Simulation summary

We ran HSE06 hybrid DFT on beta-tricalcium dinitride and found that its calculated electronic band gap is 1.7 eV. As measured, Ca3N2 (α, anti-bixbyite, Ia-3) has a band gap of 1.55 eV.
We ran r2SCAN meta-GGA on ScIrCoIn (F-43m) (remark: without LO-TO splitting) and found that its ω_max(Γ) is 257 1/cm.
When GeSi6Sn (No. 146) is calculated with DFT (PBEsol) (remark: doubtful), the ab-plane electron-phonon resistivity at room temperature is 157.5 uOhm cm, the c-axis resistivity due to electron-phonon scattering at room temperature is 141.0 uOhm cm, the dimensionless electron–phonon coupling λ_el-ph is 0.385 and the electron mean free path λ (300 K) is 5.255 nm.
When CdCu2GeTe4 (No. 121) (pressurized to 1 GPa) is calculated with MACE-MPA-0+D3(BJ) (machine-learned potential), the volume is 28 A^3/atom.
We ran AM05 on Ca2Ge2NiPt (No. 115) and found that its near-Fermi-level density of states (DOS, window half-width ≈ 0.2 eV) is 0.716 states/eV per atom.
When O4SbY (No. 141) is calculated with MACE-MPA-0 (machine-learned potential), the volume is 15 A^3/atom.
We ran DFT-LDA on KSrP (F-43m) (remark: without LO-TO splitting) and found that its ω_max(Γ) is 201 1/cm.
When Cl4LiY (No. 12) (uniaxial [010] strain of +2%, laterally clamped) is calculated with rVV10, the E_strained − E_unstrained is 1.686 meV per atom and the uniaxial stress (+ tensile, − compressive) is 1.067 GPa.
When Pt3Rh (No. 221) is calculated with HSE06 hybrid DFT, the near-Fermi-level density of states (DOS, window half-width ≈ 0.2 eV) is 1.365 states/eV per atom and the ⟨v_F⟩ is 3.867 10⁵ m/s.
We ran PET-OMAD-S (machine-learned potential) on Ag2AlBa2 (No. 71) and found that its volume is 29 A^3/atom.
We ran DFT-LDA on Br4Cs2F2Se (No. 139) and found that its volume is 29 A^3/atom.
We ran DFT (PBEsol) on OZr3 (No. 167) (remark: doubtful) and found that its electron-phonon resistivity at 300 K is 57 uOhm cm.
When CNb2Sb MAX phase is calculated with DFT (PBEsol), the ΔE_f is -0.5 eV per atom.
When Cu2HgSnSe2STe (Cm) is calculated with r2SCAN meta-GGA, the near-Fermi-level density of states (DOS, window half-width ≈ 0.4 eV) is 0.122 states/eV per atom, the largest normal-mode wavenumber at the simulation cell's Brillouin-zone center is 303.5 1/cm and the formation energy referenced to the Cm phases of Cu2HgSnSe3Te and Cu2HgSnS3Te is -3.723 meV per atom.
We ran HSE06 hybrid DFT on AgGa3As2Te2 (P-4m2) and found that its calculated minimum direct energy gap is 0.673 eV.
When HfNi2Si2 (No. 139) is calculated with N12, the ΔE_f is -1.0 eV per atom.
When CrMo3Ru2 (No. 166) (biaxially strained by +2.4% in the (11-20) plane, cell otherwise fixed) is calculated with HISS, the calculated electronic band gap is 0.0 eV.
When Pb4S3Se3Sn2 (No. 12) is calculated with MACE-MPA-0 (machine-learned potential), the Hill shear modulus is 21.62 GPa, the E_VRH is 56.30 GPa, the isotropic Poisson ratio (VRH) is 0.302, the polycrystalline longitudinal sound velocity is 3.319 km s⁻¹, the transverse acoustic velocity v_T in polycrystalline form is 1.767 km s⁻¹ and the θ_D from the mean sound velocity is 193.6 K.
When Al2As3Ga2P (No. 42) (-1.5% biaxial strain parallel to (001)) is calculated with r2SCAN+D4, the E_strained − E_unstrained is 4.100 meV per atom and the mean biaxial stress (tension positive) is -2.031 GPa.
We ran HSE06+BSE on wurtzite BeO (P63mc) (-1.5% biaxial strain in the (11-20) plane) and found that its binding energy E_b of the lowest-energy direct exciton is 0.667 eV, its lowest bright exciton energy is 9.073 eV and its refractive index n at 589 nm with electron-hole interaction is 1.789. In the lab, unstrained BeO (bromellite (wurtzite type), P63mc) shows a refractive index of 1.719 (at 589 nm). In the lab, unstrained BeO (wurtzite, P63mc) shows an exciton binding energy of 175 meV.
We ran DD-RSH-CAM on Al3As2InP2 (No. 115) (+2% [110] uniaxial strain) and found that its calculated electronic band gap is 2.0 eV.
When GeNbNi (No. 216) is calculated with MACE-MPA-0 (machine-learned potential), the lowest q = 0 optical phonon frequency ν_opt (minus sign if imaginary) is 188.5 1/cm.
When CaH6LuNa (No. 174) (pressurized to 10 GPa) is calculated with HSE06 hybrid DFT, the volume is 9 A^3/atom.
When MgSiV (No. 129) (pressurized to 4 GPa) is calculated with DFT-LDA, the near-Fermi-level density of states (DOS, window half-width ≈ 0.2 eV) is 0.483 states/eV per atom.
When Cu4KS3 (No. 123) is calculated with HISS (remark: doubtful: the average over energy may be far from the value at the Fermi level itself, and can even change the other way), the near-Fermi-level density of states (DOS, window half-width ≈ 0.2 eV) is 0.329 states/eV per atom.
We ran r2SCAN-L on AlCuNbRu (No. 216) and found that its ΔE_f is -0.3 eV per atom.
We ran r2SCAN meta-GGA on sphalerite-type cadmium(II) selenide (-3% biaxial strain parallel to (110)) and found that its E_strained − E_unstrained is 12.08 meV per atom and its mean biaxial stress (tension positive) is -2.196 GPa.
We ran r2SCAN meta-GGA on Li2PtS2 (Cmc21) and found that its density is 5.489 g cm⁻³, its average distance from each atom to its closest neighbor is 2.435 Å, its cell parameter a is 3.511 Å, its unit-cell parameter b is 9.134 Å, its unit cell dimension c is 10.30 Å and its mean first-shell distance at the Li site is 2.770 Å.
We ran r2SCAN+D3(BJ) on Se5TeZr3 (No. 157) and found that its lowest q = 0 optical phonon frequency ν_opt (minus sign if imaginary) is 65.39 1/cm.
When ZrIr2In (P4/mmm) is calculated with DFT (PBEsol), the lowest q = 0 optical phonon frequency ν_opt (minus sign if imaginary) is 109.8 1/cm, the ab-plane electron-phonon resistivity at room temperature is 22.39 uOhm cm, the c-axis resistivity due to electron-phonon scattering at room temperature is 4.482 uOhm cm, the dimensionless electron–phonon coupling λ_el-ph is 0.165 and the electron mean free path λ (300 K) is 18.32 nm.
When Cu3Mg2S4Te (No. 160) is calculated with HSE06 hybrid DFT, the calculated electronic band gap is 0.0 eV.
When As2In5P3 (No. 44) is calculated with r2SCAN meta-GGA, the calculated electronic band gap is 0.6 eV. As measured, As2In5P3 (alloy, F-43m) has a band gap of 0.93 eV (film, 4 K, photoluminescence).